Simulation summary

r2SCAN meta-GGA run on Al5Rh2 (space group #194) finished: G = 85.5 GPa, Young's modulus (Y) = 214 GPa
the RPA on the bulk modulus (on r²SCAN's orbitals) run on tantalum nitride (space group #189) finished: RPA bulk modulus = 328 GPa; vs expt.: bulk modulus 288 GPa (powder, synchrotron X-ray diffraction in a diamond anvil cell)
r²SCAN+rVV10 run on (100)-oriented NiMg2La surface (space group #63), nonmagnetic calculation finished: WF = 3.2 eV
r2SCAN meta-GGA run on monocalcium aluminate (space group #4) finished: magnetic moment per atom = 0.0 Bohr magnetons per atom
r2SCAN meta-GGA run on NiMo3B3 (space group #63) finished: magnetic moment per atom = 0.0 Bohr magnetons per atom
r²SCAN+U run on trivanadium tetrasulfide (space group #12) finished: bulk elastic modulus = 83 GPa
r2SCAN meta-GGA run on dicobalt germanide (space group #62) finished: ρ = 9.30 g/cm^3, formation energy ΔEcp relative to the most competing phases = 83 meV atom⁻¹, E_coh per atom = 4.41 eV per atom, Fermi-level density of states = 0.58 per eV per atom; vs expt.: Co2Ge (hexagonal, P63/mmc): density 8.91 g/cm³ (theoretical)
r²SCAN+rVV10 run on ditellurium pentoxide (space group #4) finished: bulk elastic modulus = 56 GPa
r2SCAN meta-GGA run on (112)-oriented AlFe5Si4 surface (space group #123), nonmagnetic calculation finished: γ_surf = 2.6 J m-2
HSE06 hybrid DFT run on Pb2AuSr2 (space group #12) finished: calculated bandgap = 0.0 eV
r²SCAN+rVV10 run on (11-20)-oriented AlZnSbTe surface (space group #160) finished: ionization potential (IP) = 5.2 eV
r2SCAN meta-GGA run on (100)-oriented Au3Ag2 surface (space group #83) finished: WF = 4.8 eV
HSE06 hybrid DFT run on SnGa4Sb2Te (space group #121) finished: calculated direct band gap = 0.66 eV, ρ = 5.41 g/cm^3, formation energy ΔEcp relative to the most competing phases = 18 meV atom⁻¹
r2SCAN meta-GGA run on Fe4Pt (space group I4/mmm) finished: formation enthalpy = -0.1 eV per atom
r2SCAN meta-GGA run on Sc4Ir3 (space group R-3) finished: magnetic moment per atom = 0.0 Bohr magnetons per atom
HSE06 hybrid DFT run on CuGd3O6 (space group #2) finished: HSE06 bulk modulus = 140 GPa, shear modulus calculated with the HSE06 hybrid functional = 62 GPa, HSE06 Young's modulus = 162 GPa